DFT results

NaV$_{2}$Cr$_{3}$O$_{8}$ (space group No. 8); PBE+U; length of lattice vector a 10.52 Å; cell parameter along the b axis 6.100 Å; lattice constant c 6.108 Å; conventional unit-cell parameter β 125.3 degrees
HgCoV$_{3}$O$_{10}$ (space group No. 12); PBE+U; length of lattice vector a 21.89 Å; cell parameter along the b axis 3.661 Å; lattice constant c 12.17 Å; conventional unit-cell parameter β 100.9 degrees
Zn2CrAs2O9 (space group P1); PBE+U; length of lattice vector a 8.109 Å; cell parameter along the b axis 8.115 Å; lattice constant c 8.140 Å
Ga3AlN4 (space group Pm), -2% biaxial strain in the (001) plane; DFT (PBEsol); length of lattice vector a 5.038 Å; cell parameter along the b axis 3.101 Å; lattice constant c 5.550 Å; D$_{calc}$ 5.596 g/cm^3; mean nearest-neighbor separation 1.902 Å; shortest Ga nearest-neighbour distance 1.919 Å
RuCoSi$_{4}$ (space group No. 166); DFT (PBEsol); length of lattice vector a 3.730 Å; lattice constant c 20.33 Å; D$_{calc}$ 5.538 g/cm^3; mean nearest-neighbor separation 2.303 Å
ordered Sn$_{0.5}$Ge$_{0.5}$ (space group No. 164); DFT (PBEsol); length of lattice vector a 4.284 Å; lattice constant c 7.204 Å; D$_{calc}$ 5.550 g/cm^3; mean nearest-neighbor separation 2.612 Å; d$_{min}$(Sn–any atom) 2.651 Å
Ba$_{4}$TiMn$_{3}$O$_{12}$ (space group No. 65); PBE+U; length of lattice vector a 8.006 Å; cell parameter along the b axis 15.83 Å; lattice constant c 4.041 Å
NaIn (space group No. 12); DFT (PBE); length of lattice vector a 11.92 Å; cell parameter along the b axis 10.87 Å; lattice constant c 3.436 Å; D$_{calc}$ 4.130 g/cm^3; mean nearest-neighbor separation 3.184 Å; conventional unit-cell parameter β 95.18 degrees; vs observed: NaIn (B32, Fd-3m): density = 4.7 g/cm³
alpha-Si$_{3}$N$_{4}$, (11$\bar{2}$0) biaxial strain, ε = -1%; DFT (PBEsol); length of lattice vector a 7.729 Å; lattice constant c 5.578 Å; D$_{calc}$ 3.202 g/cm^3; mean nearest-neighbor separation 1.724 Å; shortest Si nearest-neighbour distance 1.715 Å; distance from silicon to the furthest atom in its first coordination sphere 1.747 Å; vs observed: unstrained Si3N4 (P31c): a = 7.752, c = 5.619 Å; unstrained Si3N4 (trigonal, P31c): density = 3.17 g/cm³
Sc2TaVAl2As2 (space group Pm); DFT (PBEsol); length of lattice vector a 5.220 Å; cell parameter along the b axis 3.759 Å; lattice constant c 6.796 Å; D$_{calc}$ 6.545 g/cm^3; mean nearest-neighbor separation 2.583 Å; conventional unit-cell parameter β 90.39 degrees
ordered CoGe$_{0.25}$Si$_{0.75}$ (space group No. 4); DFT (PBEsol); length of lattice vector a 4.428 Å; cell parameter along the b axis 4.431 Å; lattice constant c 8.883 Å; D$_{calc}$ 7.482 g/cm^3; mean nearest-neighbor separation 2.306 Å; conventional unit-cell parameter β 90.24 degrees
2H-AlN, (0001) biaxial strain, ε = -1.5%; DFT (PBE); length of lattice vector a 3.082 Å; lattice constant c 5.056 Å; D$_{calc}$ 3.273 g/cm^3; mean nearest-neighbor separation 1.884 Å; shortest Al nearest-neighbour distance 1.884 Å; distance from aluminum to the furthest atom in its first coordination sphere 1.909 Å; vs observed: unstrained AlN (P63mc): density = 3.25 g/cm³ (ceramic); unstrained AlN (wurtzite, P63mc): a = 3.11, c = 4.98 Å (300 K)
chalcopyrite CuAlS$_{2}$; DFT (PBE); length of lattice vector a 5.346 Å; lattice constant c 10.57 Å; D$_{calc}$ 3.401 g/cm^3; mean nearest-neighbor separation 2.295 Å; vs observed: a = 5.32, c = 10.43 Å (chalcopyrite, 298 K), density = 3.47 g/cm³ (chalcopyrite)
Ge3Si3N8 (space group P-6), -1% uniaxial strain along [11-20]; DFT (PBEsol); length of lattice vector a 7.841 Å; lattice constant c 2.998 Å; D$_{calc}$ 4.341 g/cm^3; mean nearest-neighbor separation 1.763 Å; shortest N nearest-neighbour distance 1.731 Å; distance from nitrogen to the furthest atom in its first coordination sphere 1.854 Å
TiNb$_{5}$CN$_{5}$ (space group No. 156), at 8 GPa; DFT (r2SCAN); length of lattice vector a 3.075 Å; lattice constant c 15.22 Å; D$_{calc}$ 7.920 g/cm^3; mean nearest-neighbor separation 2.159 Å; average nearest-neighbor distance at the 6-coordinate Ti site 2.125 Å
Hf$_{5}$TaN$_{6}$ (space group No. 38), (001) biaxial strain, ε = +1.6%; DFT (PBE); length of lattice vector a 5.547 Å; cell parameter along the b axis 3.168 Å; lattice constant c 16.08 Å; D$_{calc}$ 13.60 g/cm^3; mean nearest-neighbor separation 2.247 Å; shortest Hf nearest-neighbour distance 2.243 Å
MgMn$_{6}$Sn$_{6}$ (space group No. 191), opposite spins on successive (0001) layers; DFT (PBE); length of lattice vector a 5.460 Å; lattice constant c 8.969 Å; D$_{calc}$ 7.645 g/cm^3; mean nearest-neighbor separation 2.763 Å; vs observed: MgMn6Sn6 (P6/mmm): a = 5.524, c = 9.037 Å (single crystal, XRD)
MgCdSSe (space group Pmm2), -2% biaxial strain in the (001) plane; DFT (PBEsol); length of lattice vector a 4.080 Å; cell parameter along the b axis 4.087 Å; lattice constant c 5.995 Å; D$_{calc}$ 4.115 g/cm^3; mean nearest-neighbor separation 2.495 Å; shortest Se nearest-neighbour distance 2.549 Å
Y$_{4}$Sb$_{2}$Te$_{3}$ (space group No. 215), at 2 GPa; DFT (r2SCAN); length of lattice vector a 7.008 Å; D$_{calc}$ 4.737 g/cm^3; mean nearest-neighbor separation 3.001 Å; shortest Sb nearest-neighbour distance 2.975 Å; distance from antimony to the furthest atom in its first coordination sphere 3.095 Å; dilatation ΔV/V -7.005 %
In3AlP3As (space group Amm2), at 3 GPa; DFT (PBE); length of lattice vector a 3.811 Å; cell parameter along the b axis 10.85 Å; lattice constant c 7.707 Å; D$_{calc}$ 5.621 g/cm^3; mean nearest-neighbor separation 2.625 Å; shortest Al nearest-neighbour distance 2.540 Å
Zr$_{3}$GeO$_{8}$ (space group No. 47), +2% [010] uniaxial strain; DFT (r2SCAN); length of lattice vector a 3.150 Å; cell parameter along the b axis 6.849 Å; lattice constant c 6.817 Å; D$_{calc}$ 5.356 g/cm^3; mean nearest-neighbor separation 2.036 Å; shortest Zr nearest-neighbour distance 2.065 Å
Ti$_{2}$WNiSi$_{4}$ (space group No. 6), (001) biaxial strain, ε = -1.2%; DFT (PBEsol); length of lattice vector a 4.783 Å; cell parameter along the b axis 3.653 Å; lattice constant c 6.271 Å; D$_{calc}$ 6.903 g/cm^3; mean nearest-neighbor separation 2.360 Å; shortest W nearest-neighbour distance 2.543 Å
PbSb2O6-type SrSb$_{2}$O$_{6}$, -2% [0001] uniaxial strain; DFT (PBEsol); length of lattice vector a 5.322 Å; lattice constant c 5.272 Å; D$_{calc}$ 5.486 g/cm^3; mean nearest-neighbor separation 2.063 Å; shortest O nearest-neighbour distance 2.006 Å; distance from oxygen to the furthest atom in its first coordination sphere 2.006 Å; vs observed: unstrained SrSb2O6 (P-31m): a = 5.272, c = 5.366 Å (294 K, diffraction)
La$_{2}$WO$_{6}$ (space group No. 148); DFT (PBE); length of lattice vector a 6.417 Å; lattice constant c 15.59 Å; D$_{calc}$ 4.997 g/cm^3; mean nearest-neighbor separation 2.027 Å
Pt3Ni3GeSi2 (space group I-4m2), -0.75% biaxial strain in the (001) plane; DFT (PBEsol); length of lattice vector a 3.748 Å; lattice constant c 18.08 Å; D$_{calc}$ 11.64 g/cm^3; mean nearest-neighbor separation 2.371 Å; shortest Si nearest-neighbour distance 2.342 Å; distance from silicon to the furthest atom in its first coordination sphere 2.382 Å
wurtzite CdS (space group P63mc), +1.5% biaxial strain in the (0001) plane; DFT (PBE); length of lattice vector a 4.267 Å; lattice constant c 6.748 Å; D$_{calc}$ 4.510 g/cm^3; mean nearest-neighbor separation 2.583 Å; shortest S nearest-neighbour distance 2.583 Å; distance from sulfur to the furthest atom in its first coordination sphere 2.587 Å; vs observed: unstrained CdS (P63mc): a = 4.135 Å (300 K); unstrained CdS (hexagonal, P63mc): density = 4.82 g/cm³ (298 K)
Mo$_{4}$NiP (space group No. 124); DFT (PBE); length of lattice vector a 5.839 Å; lattice constant c 4.968 Å
Ru$_{3}$Ir$_{2}$Co (space group No. 164), +1.5% [0001] uniaxial strain; DFT (PBEsol); length of lattice vector a 2.654 Å; lattice constant c 13.09 Å; D$_{calc}$ 15.52 g/cm^3; mean nearest-neighbor separation 2.619 Å; shortest Co nearest-neighbour distance 2.585 Å; distance from cobalt to the furthest atom in its first coordination sphere 2.654 Å
VSn$_{2}$PtS$_{8}$, two-dimensional crystal; DFT (LDA); length of lattice vector a 6.123 Å; cell parameter along the b axis 7.056 Å; mean nearest-neighbor separation 2.371 Å; vertical height h between the lowest and highest atoms 2.943 Å; shortest Pt nearest-neighbour distance 2.349 Å; distance from platinum to the furthest atom in its first coordination sphere 2.368 Å
Tb$_{2}$Ni$_{3}$Si$_{5}$ (space group No. 72); DFT (PBE); length of lattice vector a 9.583 Å; cell parameter along the b axis 11.17 Å; lattice constant c 5.651 Å; vs observed: a = 9.544, b = 11.136, c = 5.629 Å (polycrystal, 25 K, neutron powder diffraction just above the Néel point, on the paper's own axes)
TaCu (space group No. 123); DFT (PBE); length of lattice vector a 2.798 Å; lattice constant c 3.877 Å; D$_{calc}$ 13.38 g/cm^3; mean nearest-neighbor separation 2.770 Å
Hf$_{2}$ZrVO$_{8}$ (space group No. 65), (001) biaxial strain, ε = -2.4%; DFT (r2SCAN); length of lattice vector a 6.527 Å; cell parameter along the b axis 6.566 Å; lattice constant c 6.448 Å; D$_{calc}$ 7.538 g/cm^3; mean nearest-neighbor separation 1.975 Å; shortest Zr nearest-neighbour distance 2.026 Å